First-principles data

PET-OMat-S (machine-learned potential) gives Ba$_2$LiOsO$_6$ [Fm$\bar{3}$m] (-0.75% (111) biaxial strain) a strain energy of 0.935 meV/atom and a mean in-plane stress σ$_∥$ (positive = tensile) of -1.438 GPa.
GLLB-SC gives Ga2TeSe [P-6m2] a hole effective mass m$_h$* harmonically averaged over directions of 0.136 m0.
LDA gives a two-dimensional (2D) nanosheet of SnO an ionisation energy of 5.6 eV.
GGA-PBEsol gives Al3Ta2N3O4 [I-4m2] a ΔH$_f$ of -1.4 eV per atom.
PBE+D3(BJ) gives alpha-NaS [P$\bar{6}$2m] ((0001) in-plane biaxial strain of +2.4%, no out-of-plane cell relaxation) an electron effective mass of 0.39 m0.
GFN1-xTB (tight binding) gives ordered In$_{0.2}$Ga$_{0.8}$P$_{0.6}$As$_{0.4}$ [R3m] (+2% axial strain in the [0001] direction) a mean atomic volume of 24 A^3/atom.
r²SCAN+rVV10 predicts that defect chalcopyrite HgGa$_2$Se$_4$ has a ΔH$_f$ of -0.6 eV per atom.
GFN1-xTB (tight binding) predicts that ZB InAs (-4.5% (001) biaxial strain) has a strain energy of 16.95 meV/atom and a mean in-plane stress σ$_∥$ (positive = tensile) of -2.249 GPa.
TPSS predicts that Cd$_4$SnS$_3$Te$_2$ [I4mm] (remark: doubtful: it includes the strain energy of another functional's geometry) has a ΔH$_f$ of -0.4 eV per atom.
PBE0@PBE predicts that ordered In$_{0.5}$Ga$_{0.5}$N [P3m1] (3 GPa) has a calculated E$_g$^dir of 2.084 eV. Experimentally, In0.5Ga0.5N (alloy, wurtzite, P63mc) has a band gap of 1.75 eV (film, 295 K, optical absorption).
PET-MAD-S 1.6 (machine-learned potential) predicts that Cu$_2$SnWO$_6$ [R$\bar{3}$] has a bulk modulus B$_0$ of 200 GPa.
rigid-ion Morse (force field) gives Ba$_2$SrTi$_3$O$_9$ [P4mm] (+1.6% (001) biaxial strain) a mean atomic volume of 13 A^3/atom.